Simulation summary

crystal, space group, system, theory, remark, result, measured
Rh2ZnGe, P4/mmm, -, r2SCAN, -, mean atomic volume 13.6 A^3/atom, -
BaSrCo4O6, C2/m, -, LDA, -, calculated E_gap 0.00 eV, -
Ba3Mg2, P4/mmm, "(110) slab, d_slab = 12.1 Å", PBEsol, -, specific surface energy 0.43 J m⁻², -
beta-NaFeO2-type magnesium tin nitride, -, "(100) slab, d_slab = 14.8 Å", LDA, -, IP 4.74 eV, -
Ca2Ga6Y, -, "(10-10) film, approximately 13 Å in thickness, {11-20}-oriented in the parent hexagonal frame, cadmium in place of the outermost calcium", LDA, -, E_vac − E_F 4.75 eV, -
C2MgSSc4, P-6m2, "neutral sulfur vacancy (VS), 32 atoms per supercell", r2SCAN, -, mean density of states in a window of roughly ±0.4 eV centred on E_F 0.556 states/eV per atom, -
FKSe2Zr, P21/m, "(010) slab, d_slab = 3.8 Å", PBEsol, -, specific surface energy 0.40 J m⁻², -
Ag2Cu7, I4/mmm, "(101) slab, d_slab = 10.9 Å", vdW-DF3-opt1, -, E_vac − E_F 4.64 eV, -
N3PSc4, Pm-3m, -, PBEsol, doubtful: the cell and its end members may not have kept one structure, enthalpy of mixing ΔH_mix from the Fm-3m end members ScN and ScP 352.4 meV per atom, -
DyRuAsO, P4/nmm, "(100) surface, 4.0 Å film", PET-OMat-S (machine-learned potential), -, specific surface energy 1.35 J m⁻², -
Fe4Ni, -, "(10-11) film, thickness ≈ 8 Å, indexed as {733} in the underlying cubic cell, Mn substituted for the outermost Fe", r2SCAN, -, E_vac − E_F 4.06 eV, -
AlIn3P4, R-3m, "(11-20) slab, d_slab = 7.6 Å", r²SCAN+D4, -, calculated E_gap 0.00 eV, "AlIn3P4 (alloy, P63mc): band gap = 2.05 eV (nanostructure, 300 K, cathodoluminescence)"